First-principles data

Compound	Symmetry	System	Theory	Calculated band-gap energy [eV]	experiment
In2CO	P3m1	(11-20) surface, 3.7 Å film	DFT-PBEsol	0.37	-
monoclinic ZrO2	P2_1/c, No. 14	(001) surface, t_film = 10.4 Å	PBE0@PBE	6.21	bulk ZrO2 (P21/c): band gap = 5.5 eV
rutile SnO2	-	-	revTPSS	1.16	band gap = 3.6 eV (tetragonal)
cubic BAs	-	(110) surface, t_film = 20.4 Å	hybrid DFT (HSE06)	1.04	BAs (cubic, F-43m): band gap = 2.1 eV (single crystal, (110) face, approximate, interior of cleaved surface, p-type, possible tip-induced band bending, scanning tunnelling spectroscopy)
Co2HfSi2	I4/mmm, No. 139	(100) surface, t_film = 5.5 Å	DFT-PBEsol	0.00	-
ordered Cd0.5Zn0.5Se	P3m1, No. 156	(11-20) surface, t_film = 12.4 Å	HSE06@PBE	2.27	bulk Cd0.5Zn0.5Se (alloy, F-43m): band gap = 2.1 eV (experimental value quoted from Adachi's 2009 compilation)
ordered PbS0.8Se0.2	Immm, No. 71	(100) surface, t_film = 6.4 Å	DFT-PBE	0.00	-
V2WTi	Fm-3m	(110) surface, 4.3 Å film	WC	0.00	-
wurtzite InSb	-	-	PBEsol+D3	0.00	InSb (zincblende, F-43m): band gap = 0.17 eV (300 K)
Ag2CuSn	P2_1/m, No. 11	(010) surface, t_film = 6.9 Å	RPBE	0.00	-
rock-salt CaSe	Fm-3m	(001) surface, 11.8 Å film	DFT-PBEsol	2.05	bulk CaSe (NaCl type, Fm-3m): band gap = 3.85 eV (single crystal, 2 K, indirect, X conduction band to Gamma valence band)
LiAlS2	P3m1, No. 156	(11-20) surface, t_film = 11.3 Å	HSE06@PBE	3.50	-
PbSnSb2	R3m, No. 160	(11-20) surface, t_film = 4.1 Å	DFT-PBE	0.00	-
2H-AgCoO2	-	-	HSEsol	2.51	-
BaSrSi2N4	Cmc21	-	HSE06@PBE	4.11	-
Ni2Cu2Al3	C2/m, No. 12	(001) surface, t_film = 5.9 Å	DFT-PBE	0.00	-
ScYSi2O7	C2, No. 5	-	WC	4.62	-
In3Ga2AlAs3N3	P3m1, No. 156	-	DFT (r2SCAN)	0.00	-
TiBr2Cl2	P2, No. 3	-	hybrid DFT (HSE06)	2.83	-
ordered Hf0.5Ti0.5O2	P4/nbm, No. 125	-	hybrid DFT (HSE06)	4.66	Hf0.5Ti0.5O2 (orthorhombic, Pbcn): optical gap = 3.42 eV (film, as deposited, indirect allowed transition, XPS Hf:Ti 0.48:0.52, optical absorption)
MoNbAs2	P-3m1	(10-10) surface, 11.5 Å film	RPBE	0.00	-
SiO2	-	(110)-oriented slab, slab thickness of about 12 Å	PBE0@PBE	6.59	-
CaZn2Ge2	P4/nmm, No. 129	(100) surface, t_film = 6.3 Å	DFT (LDA)	0.00	-
tetragonal HfO2	-	(100) surface, t_film = 3.6 Å	HSE06@PBE	5.69	bulk HfO2 (amorphous): band gap = 5.7 eV (electron energy loss spectroscopy)
Pb3C2Ge	P3m1, No. 156	(11-20) surface, t_film = 5.9 Å	DFT-PBEsol	0.28	-
HfSSe	P2_1/m, No. 11	-	HSEsol	1.13	-
ordered In0.5Ga0.5S0.75Te0.25	Cm, No. 8	nanosheet, 2-layer	PBE+D3(BJ)	1.02	-
ordered W0.5Mo0.5Te1.5S0.5	-	nanosheet	DFT-PBEsol	1.03	-
ordered Sc0.25In0.25Ga0.5N	Pm, No. 6	-	DFT-PBE	1.63	-
MoSnSi	P3212	(0001) surface, 4.7 Å film	DFT (r2SCAN)	0.00	-
Co2AlPb2	P-3m1	(10-10) surface, 6.9 Å film	DFT (LDA)	0.00	-
SnPtS3Se	Pm, No. 6	nanosheet, 1 ML	PBE+D3(BJ)	1.21	-